formula; symmetry; system; experimental value; functional; remark; result
a free-standing (001) film of 5 cation layers cut from α-PbO2-type (Pbcn) TiO2; -; indexed on a 4.5 × 5.5 × 4.9 Å cell, bare; -; HSE06 on r2SCAN+rVV10 geometries; "not checked against measurements; the k-mesh can miss a band edge"; mean electron affinity χ of the two faces, referenced to the bulk conduction band minimum 3.83 eV
clean Ru(0001); -; ordered monolayer of the thiol C12H26S (R-SH → RS* + ½ H2, R = dodecyl), 5.29 molecules per nm², 1 per cell; -; BEEF-vdW on rev-vdW-DF2 geometries; not checked against measurements; "reaction energy per molecule relative to the uncoated surface and gas-phase molecules (negative = favorable) -2.62 eV; surface work function prior to functionalisation 5.23 eV"
dissociative electron attachment to gas-phase GeCl2(PH3) yielding Cl⁻ and GeCl(PH3); -; -; -; ωB97M-V//ωB97X-D3(BJ); not checked against measurements; thermochemical reaction threshold ΔE(0 K) 0.36 eV
Hf0.5Zr0.5O2 with the tetragonal P42/nmc structure; -; clamped to the polar phase's (011) plane at -3% biaxial strain, in its own lowest orientation, one quasi-random Hf16Zr16O64 cell; -; r2SCAN+rVV10; "this method missed its lab check; the tetragonal cell is distorted, and is tetragonal only on average"; "one third of the trace of the static dielectric tensor at fixed strain 18.7; out-of-plane static dielectric constant (constant strain, fourfold axis ~45° from the surface normal) 14.9; lowest principal static dielectric constant at constant strain 13.8; intermediate principal low-frequency dielectric constant at constant strain, ionic plus electronic 20.2; maximum principal static dielectric constant, strain-clamped 22.1"
amorphous InGaZnO4; -; Ga atom (bonded to 4 O at 1.81 to 1.86 Å), defect-free, quenched sample 8; -; r²SCAN; "such values missed their lab check; a learned potential made the glass; the sign means little, as η is near 1"; "NQCC C_Q for Ga-71 14.3 MHz; EFG tensor asymmetry 1"
gas-phase silylation reaction In(CH3)3 + SiHCl3 → In(SiCl3)(CH3)2 + CH4; -; -; -; CCSD(T)//ωB97X-D3(BJ); "not checked against measurements; its basis overbinds saddles with such heavy atoms, so the barrier is probably too low"; activation enthalpy at 298 K relative to the separated reactants on the singlet surface 131.3 kJ mol⁻¹
otherwise H-passivated Si(001)-2×1 surface; -; "reaction SiHCl(g) → SiHCl* (addition to dangling bonds; the Si atom bridges the two sites) at the two atoms of one dimer (bare Si and bare Si), 2.36 nm² cell"; -; r2SCAN+rVV10; "not checked against measurements; one of the step's bonds has already formed"; reactant adsorption energy (negative if bound) -2.17 eV
the reaction Al(C2H5)3Cl* → Al(C2H5)3* + Cl* on Al-terminated Al3Ti(110); -; -; -; r2SCAN+rVV10//rev-vdW-DF2; "the same calculation in rev-vdW-DF2 missed its lab check; only an estimate, as no saddle converged; a reactant or product has no intact minimum; further bonds break past the saddle"; ETS − EIS, with the adsorbed reactant as initial state 0.48 eV
homogeneous gas reaction RhCl(CO)2 + SiH3 → Rh(CO)2 + SiH3Cl (abstraction route); -; -; -; ωB97X-D3(BJ); -; "activation entropy at 298 K and 1 bar relative to the separated reactants on the doublet surface -150.2 J/(mol K); ΔZPE‡ (doublet, relative to separated reactants) 7.5 kJ mol⁻¹"
an O vacancy in amorphous In-Ga-Zn oxide (In:Ga:Zn = 1:4:1); -; 174-atom sample no. 5; -; r2SCAN + transition-state theory; "a learned potential made the glass; not checked against measurements"; "Ea from an Arrhenius fit of the defect diffusivity over 100–400 °C, charge state +2 1.26 eV; log10 of the frequency factor D0 for diffusion in cm²/s, charge +2, 100–400 °C -2.1"
amorphous gallium-zinc oxide (2:1 Ga:Zn); -; "Zn atom (neighbours O at 1.96, 1.99, 2.00, 2.08 and 2.19 Å; nearest metal Ga at 2.79 Å; 4.41 Å from the defect) at interstitial H (charge 0; as H on metal; nearest metals Zn at 1.7 Å, Zn at 1.8 Å, Zn at 2.1 Å, Ga at 3.3 Å and Ga at 3.5 Å)"; -; HSE06 on r2SCAN geometries; "a learned potential made the glass; the isotropic part lacks core polarization; this form is never the stable one in HSE06"; "⁶⁷Zn isotropic hyperfine parameter A_iso -26.5 MHz; ⁶⁷Zn hyperfine tensor eigenvalue closest to zero -22.7 MHz; intermediate-magnitude principal value of the ⁶⁷Zn hyperfine tensor -23.6 MHz; ⁶⁷Zn hyperfine tensor eigenvalue of greatest magnitude -33.1 MHz"
gas-phase reaction LiBr → Li + Br; -; -; -; CCSD(T)//PBE0-D3(BJ); not checked against measurements; bond dissociation enthalpy, ΔH_298 407.3 kJ mol⁻¹
one Ni atom on a free-standing InSe monolayer missing one Se atom from its upper face; -; where it lands from above; -; r2SCAN+rVV10; this method missed its lab check; z (mid-plane of the sheet = 0) 2.50 Å
conversion of the SiI3OC(CH3)(CHC(CH3)(O)) adsorbate to acetylacetonate and SiI3 adspecies at the Si-terminated (011) face of IrSi (Miller indices for a unit cell with b < a < c); -; acac: acetylacetonate; -; RPBE//rev-vdW-DF2; "a lower, chelated state may have been missed; only an estimate, as no saddle converged; further bonds break past the saddle"; ETS − EIS, with the adsorbed reactant as initial state 0.98 eV
amorphous indium-gallium oxide (1:5 In:Ga); -; O atom (bonded to 1 In and 3 Ga at 1.85 to 2.29 Å), defect-free, quenched sample 2; -; r2SCAN with semicore states; "such values missed their lab check; a learned potential made the glass"; ¹⁷O NMR quadrupolar coupling parameter C_Q -4.02 MHz
substitutional Mn impurity at a lattice site 4.1 Å beneath the (111) surface of Cu; -; -; -; RPBE on rescaled rev-vdW-DF2 geometries; the same calculation in rev-vdW-DF2 missed its lab check on pure metals; energy of substituting a free manganese atom for copper, with the removed atom going to solid copper -2.96 eV
monoclinic HfO2; P21/c; interstitial Ir, net spin 1 μB at charge 0 and 0 μB at charge -1, in a metastable form at charge 0; -; r²SCAN; "one charge is never the lowest (negative U); such values missed their lab check"; 0 K emission peak width (FWHM) for capture of a CBM electron by the 0 charge state 0.50 eV
gas-phase dissociative electron attachment e⁻ + GaH(OMe)2 → Ga(OMe)2 + H⁻; -; -; -; PBE0-D3(BJ)//ωB97X-D3(BJ); not checked against measurements; thermochemical reaction threshold ΔE(0 K) 2.65 eV
amorphous Ga2O3; -; "Ga atom (bonded to 4 O and 1 H; to 5 O without the defect; 1.97 Å from the defect) at an O vacancy holding two H (charge 0; as two H on metals; the missing O was bonded to 4 Ga; nearest metals Ga at 1.8 Å, Ga at 2.1 Å, Ga at 2.2 Å, Ga at 2.3 Å and Ga at 3.2 Å)"; -; r²SCAN; "such values missed their lab check; a learned potential made the glass"; "NQCC C_Q for Ga-71 15.1 MHz; EFG tensor asymmetry 0.35"
gas-phase reaction GaMe2Ph → GaMe2 + Ph; -; -; -; a collision-limit estimate on r2SCAN-D4//PBE0-D3(BJ); not checked against measurements; "upper limit of log10 k∞ (k∞ in s⁻¹) at 200 °C -17.9; upper limit of log10 k∞ (k∞ in s⁻¹) at 300 °C -11.4; upper limit of log10 k∞ (k∞ in s⁻¹) at 400 °C -6.8"
dissociation of PBr3⁻ into PBr2⁻ and Br in the gas phase; -; -; -; ωB97M-V//ωB97X-D3(BJ); not checked against measurements; dissociation energy at 0 K 2.30 eV
(0001) face of beta-Si3N4 carrying 6.0 NH2 sites and 6.0 NH sites per nm²; -; band of the antisymmetric Si-N stretch of NH bonded to two Si (one mode per cell) at the reacting site after the step N-H* + Si(nPr)Cl3 → N-Si(nPr)Cl2* + HCl, 1.5 nm² cell; -; r2SCAN+rVV10; "not checked against measurements; the product may have lower forms"; IR intensity per cell from the dynamic dipole normal to the surface 110 km/mol
amorphous Al2O3/monolayer WSe2 stack; -; "O atom (bonded to 3 Al at 1.76 to 1.87 Å; 1.2 Å into the amorphous Al2O3 from the interface) in a stack"; -; HSE06 on HSE06+D3(BJ) geometries; one small model of the interface; ground-state IAO charge of O -0.90 e
beta′-CuZn; -; -; formation enthalpy = -23.9 kJ/mol, or -0.124 eV/atom; rev-vdW-DF2; "not checked against measurements; has imaginary modes"; ΔHf -0.09 eV per atom